{"compound": "tungsten trisulfide", "space_group": "P4/nmm", "system": "at 1 GPa", "method": "DFT (LDA)", "volume [Å^3/atom]": 26.3}
{"compound": "Pb₂ZrTaO₆", "space_group": "P4/mmm", "system": "at 4 GPa", "method": "DFT-r2SCAN", "density of states within about 0.2 eV of the Fermi energy [states/eV per atom]": 0.435}
{"compound": "CuAl2-type Zr₂Ni", "system": "+2% biaxial strain in the (001) plane", "method": "EAM (force field)", "volume [Å^3/atom]": 18.1, "experiment": "unstrained Zr2Ni (I4/mcm): volume 18.32 Å³/atom (diffraction)"}
{"compound": "LaScAl₂O₆", "space_group": "R32", "method": "DFT-r2SCAN", "volume [Å^3/atom]": 10.3}
{"compound": "HfSnS2Te2", "system": "sheet, +3% uniaxial strain in its plane, at right angles to a shortest lattice vector", "method": "DFT-PBEsol", "remark": "doubtful", "vacuum work function [eV]": 5.45}
{"compound": "zinc-blende SiGe", "system": "+2.25% shear strain between [110] and [001]", "method": "HSE06@PBE", "computed direct gap Eg,dir [eV]": 2.321}
{"compound": "NaLiMg₂Pd₂H₆", "space_group": "P-3m1", "method": "DFT-r2SCAN", "ΔHf [eV/atom]": -0.21}
{"compound": "HgInGaTe₄", "space_group": "I-4", "system": "+2.25% biaxial strain in the (001) plane, other dimensions held", "method": "PET-OMAD-S (machine-learned potential)", "remark": "without LO-TO splitting", "maximum zone-center phonon frequency (no LO-TO splitting) [1/cm]": 196}
{"compound": "CdPb₅O₆", "system": "2D sheet, +0.5% uniaxial strain in its plane, at right angles to a shortest lattice vector", "method": "PW91", "remark": "doubtful", "EA [eV]": 2.33}
{"compound": "YFeS₃", "space_group": "Pm-3m", "method": "DFT-PBE", "net magnetic moment μ [Bohr magnetons per atom]": 0.53}
{"compound": "Rb₂AgPO₄", "space_group": "P2₁/m", "method": "vdW-DF", "remark": "doubtful: it includes the strain energy of another functional's geometry", "ΔHf [eV/atom]": -1.90}
{"compound": "SnGe₃SSe₃", "space_group": "Pm", "system": "+3.6% uniaxial strain along [010]", "method": "GW (G0W0 from PBE)", "computed band gap Eg [eV]": 1.04}
{"compound": "GaAlNAs", "space_group": "R3m", "method": "DFT-r2SCAN", "lattice constant a [Å]": 3.590, "lattice parameter c [Å]": 17.82, "ρ_calc [g cm⁻³]": 4.647, "mean NN distance [Å]": 2.058, "shortest Al nearest-neighbour distance [Å]": 1.871, "maximum first-shell Al–neighbour separation r_max [Å]": 1.871}
{"compound": "InGa₃N₄", "space_group": "P3m1", "system": "-1% uniaxial strain along [0001]", "method": "mBJ", "hole eff. mass (directional harmonic avg.) [mₑ]": 0.714}
{"compound": "NaAg", "space_group": "Fd-3m", "system": "on the lattice of NaIn", "method": "DFT-PBEsol", "density of states within about 0.2 eV of the Fermi energy [states/eV per atom]": 0.338, "mean Fermi velocity ⟨vF⟩ [10⁵ m/s]": 8.381}
{"compound": "TiZrO₄", "space_group": "P2₁", "method": "DFT-PBE", "volume [Å^3/atom]": 11.0}
{"compound": "Pb₂STe", "space_group": "C2/m", "system": "C2/m order", "method": "DFT-PBEsol", "lattice constant a [Å]": 7.515, "b lattice parameter [Å]": 13.23, "lattice parameter c [Å]": 7.545, "ρ_calc [g cm⁻³]": 8.095, "mean NN distance [Å]": 2.979, "lattice angle β of the conventional cell [°]": 109.6}
{"compound": "Ge₂Si", "space_group": "C2/m", "system": "at 2 GPa", "method": "Tersoff (force field)", "remark": "without LO-TO splitting", "maximum zone-center phonon frequency (no LO-TO splitting) [1/cm]": 514}
{"compound": "HfSi₂O₆", "space_group": "C222", "system": "on the lattice of TiSi2O6", "method": "DFT-PBEsol", "remark": "doubtful", "hole eff. mass (directional harmonic avg.) [mₑ]": 1.683}
{"compound": "Na₂AgI₃", "space_group": "P-3m1", "system": "+1.6% biaxial strain in the (0001) plane, other dimensions held", "method": "DFT-PBEsol", "strain-induced change in total energy [meV atom⁻¹]": 2.285, "⟨σ∥⟩ (tension positive) [GPa]": 0.811}
{"compound": "AlCl3", "space_group": "C2/m", "system": "at 2 GPa", "method": "DFT (LDA)", "hole eff. mass (directional harmonic avg.) [mₑ]": 1.327}
{"compound": "cubic perovskite CsHgCl₃", "system": "-0.75% uniaxial strain along [110]", "method": "DFT-PBE", "ρ_calc [g cm⁻³]": 4.645, "mean NN distance [Å]": 2.916, "shortest Hg nearest-neighbour distance [Å]": 2.695, "maximum first-shell Hg–neighbour separation r_max [Å]": 2.707, "mean transverse strain ε_trans [%]": 0.282}
{"compound": "Al₂PSb", "space_group": "R3m", "system": "-0.5% biaxial strain in the (0001) plane", "method": "DFT (LDA)", "frequency of the lowest Γ-point optical mode (negative values denote imaginary frequencies) [1/cm]": 74.20}
{"compound": "Hf₂TiVO₈", "space_group": "Cm", "system": "-2.25% uniaxial strain along [001]", "method": "DFT-PBEsol", "highest spin magnetic moment among all atomic sites [Bohr magnetons]": 0.916, "strain-induced change in total energy [meV atom⁻¹]": 4.061, "σ (uniaxial, tension positive) [GPa]": -4.146}
{"compound": "IrCuAl₄", "space_group": "P4/mmm", "method": "PET-OMAD-S (machine-learned potential)", "volume [Å^3/atom]": 16.5}
{"compound": "Ti₂NP", "space_group": "R-3m", "method": "PET-OMat-S (machine-learned potential)", "G_VRH [GPa]": 103.3, "E_VRH [GPa]": 262.7, "single-crystal elastic constant C11 [GPa]": 304.2, "single-crystal elastic constant C12 [GPa]": 110.5, "single-crystal elastic constant C13 [GPa]": 145.7, "single-crystal elastic constant C33 [GPa]": 313.4}
{"compound": "LaAu", "space_group": "Cmcm", "method": "DFT-r2SCAN", "lattice constant a [Å]": 3.988, "b lattice parameter [Å]": 11.54, "lattice parameter c [Å]": 4.819, "ρ_calc [g cm⁻³]": 10.06, "mean NN distance [Å]": 3.158, "shortest La nearest-neighbour distance [Å]": 3.175, "experiment": "a = 3.95, b = 11.2, c = 4.78 Å (on the paper's own axes)"}
{"compound": "Ga₅P₄As", "space_group": "Cm", "method": "GFN1-xTB (tight binding)", "volume [Å^3/atom]": 22.8}
{"compound": "aluminum antimonate", "space_group": "P-42₁m", "method": "HSE06@PBE", "computed direct gap Eg,dir [eV]": 4.182}
{"compound": "rutile hafnium oxide", "space_group": "P4₂/mnm", "system": "+1% uniaxial strain along [110]", "method": "DFT-PBEsol", "lattice constant a [Å]": 4.856, "lattice parameter c [Å]": 3.199, "ρ_calc [g cm⁻³]": 9.267, "mean NN distance [Å]": 2.086, "shortest Hf nearest-neighbour distance [Å]": 2.082, "maximum first-shell Hf–neighbour separation r_max [Å]": 2.102, "experiment": "unstrained HfO2 (tetragonal, P42/nmc): density 10.01 g/cm³ (high-temperature phase)"}
{"compound": "ScAl₃O₆", "space_group": "R3", "method": "rigid-ion Morse (force field)", "remark": "without LO-TO splitting", "maximum zone-center phonon frequency (no LO-TO splitting) [1/cm]": 878}
{"compound": "hexagonal zinc sulfide", "method": "Stillinger-Weber (force field)", "G_VRH [GPa]": 22.23, "E_VRH [GPa]": 61.01, "single-crystal elastic constant C11 [GPa]": 110.9, "single-crystal elastic constant C12 [GPa]": 64.74, "single-crystal elastic constant C13 [GPa]": 63.22, "single-crystal elastic constant C33 [GPa]": 111.7, "experiment": "shear modulus 33.3 GPa (single crystal), Young's modulus 87.3 GPa (single crystal), C11 122 GPa (single crystal, ultrasonic), C12 66.3 GPa, C13 50.9 GPa, C33 140 GPa (single crystal, ultrasonic)"}